C₆H₆N₂O₈U (Pc, monoclinic) by r2SCAN+rVV10 => elastic constant (C46) 1.2 GPa
Sr₂Ni(PO₄)₂ (P2₁/c, monoclinic) by r2SCAN+U => elastic constant (C44) 24.8 GPa, elastic constant (C55) 33.2 GPa, elastic constant (C66) 37.6 GPa, elastic constant (C15) 10.0 GPa, elastic constant (C25) 10.6 GPa, elastic constant (C35) 15.9 GPa
B₃AsO₆ (C2/c, monoclinic) by r2SCAN meta-GGA => field gradient Vzz (As) -31.1 ×10²¹ V/m², field gradient's asymmetry (As) 0.53, quadrupole coupling size (As) 234 MHz, highest NQR line (As) 122 MHz
ScMg2Au (F-43m) by r2SCAN meta-GGA => interband ε2 (3 eV) 14, interband ε2 (5 eV) 8.7
Ba₂BiMnSe₅ (barium bismuth manganese selenide) (Cmc2₁, orthorhombic) by r2SCAN+rVV10 => magnetic moment 0.44 μB/atom
Y₆GaTe₃S₂ (C2/m, monoclinic) by r2SCAN+rVV10 (remark: metallic, and in good metals electrons carry most of the heat) => bulk over shear modulus 1.61, longitudinal sound speed 4.86 km/s, transverse sound speed 2.83 km/s, mean sound speed 3.14 km/s, Debye temperature 317 K, minimum lattice thermal conductivity 0.67 W/(m K)
YIn₃Np₂Te₆ (yttrium indium neptunium telluride) (C2/m, monoclinic) by r2SCAN+rVV10 => sizes of spin moments (with spin-orbit coupling, Np) 3.69 μB
Pd(AsF₆)₂ (P1̄, triclinic) by r2SCAN+rVV10 => bulk modulus 21 GPa
C8H9NO6 (P-1) by r2SCAN+rVV10 => volume 8.9 Å³/atom [expt.: volume 9.61 Å³/atom (296 K, diffraction)]
Fe-Zn compound Fe₂Zn (I4₁/amd, tetragonal) by r2SCAN meta-GGA => formation energy 0.01 eV/atom
Sr₂Al₆O₁₁ (strontium aluminum oxide) (Pnnm, orthorhombic) by r2SCAN meta-GGA => distance to the next valence band 0.00 eV
Pd₃Cu₂B (palladium copper boride) (Cmmm, orthorhombic) by r2SCAN meta-GGA => formation energy -0.11 eV/atom